DFT results

Task: estimate the PBE result for the tantalum cobalt phosphide TaCo2P (I41/amd).
Answer: highest spin moment of any atom 0.000 μ_B

Task: estimate the PBEsol result for TlGeN2 (P63/mmc) (at 6 GPa).
Answer: calculated bandgap 0.00 eV

Q: What does PET-OMat-S (machine-learned potential) give for MnPdCo2Ni4 intermetallic (Pmm2)?
A: The frequency of the lowest Γ-point optical mode (negative values denote imaginary frequencies) is 128.7 cm⁻¹.

Q: What does revPBE give for Pb2TiSnO6 (P4mm)?
A: The harmonic average of the effective mass of holes over crystal directions is 0.674 m_e.

Task: estimate the r²SCAN+rVV10 result for Ru5Ni3 (Im-3m).
Answer: magnetic moment 0.24 μB per atom

Task: estimate the HSE06 result for the cesium mercury sulfide Cs2HgS (Fm-3m).
Answer: calculated bandgap 2.39 eV

Task: estimate the PBEsol result for 1T-PtTe2.
Answer: DOS within ~0.2 eV of E_F 0.437 states/eV per atom

Q: What does PBE give for the indium sodium oxide InNaO (P4/mmm) (-0.75% biaxial strain in the (001) plane)?
A: The (001) out-of-plane strain is 0.134 %.

Q: What does PBEsol give for KTl2Bi intermetallic (Fm-3m)?
A: The frequency of the lowest Γ-point optical mode (negative values denote imaginary frequencies) is 60.19 cm⁻¹.

Task: estimate the r2SCAN result for the gold cadmium tin oxide Au2CdSnO4 (P4mm).
Answer: DOS within ~0.2 eV of E_F 0.221 states/eV per atom

Q: What does PBEsol give for ordered Ge0.5Si0.5O2 (P312)?
A: The volume per atom is 16.6 Å^3/atom.

Experiment gives CsHgF3 (Pm-3m) a = 4.57 Å.
Q: What does PBEsol give for cubic perovskite CsHgF3?
A: The D_calc is 6.746 g/cc, the mean distance to the closest neighbouring atom is 2.480 Å, the length of lattice vector a is 4.581 Å and the mean distance between the mercury site and the 6 closest atoms is 2.290 Å.